Computed values

We ran HSE06 on L10 NiFe (remark: doubtful: it relaxed to a cell whose proportions differ from the given one's by over 8%) and found that its magnetization M is 2.06 μB/atom. In the lab, Fe0.5Ni0.5 (alloy, Fm-3m) shows a saturation moment per atom of 1.69 μB (experimental value quoted from Swartzendruber et al.). When Mg₂LiNi (P4/mmm) (lattice parameters set to Mg₂PdNi values) is calculated with TPSS, the magnetization M is 0.00 μB/atom. When β-MnB (+2% equibiaxial strain in (100)) is calculated with TM, the magnetization M is 0.97 μB/atom. In experiments on unstrained MnB (Pnma), the saturation moment per atom is 0.92 μB (10 K, vibrating sample magnetometry). We ran r²SCAN+D3(BJ) on 1T-VS₂ (P3̄m1) (under +1.12% shear between [112̄0] and [0001]) and found that its magnetization M is 0.33 μB/atom.